crystal & symmetry & functional & mean atomic volume [Å3/atom] & measured \\
\hline
potassium oxide (K2O2) & Cmce, no. 64 & MACE-MPA-0 (a learned potential that was trained on PBE), at its own relaxed structure and not DFT's & 20 & volume 19.10 Å³/atom (diffraction) \\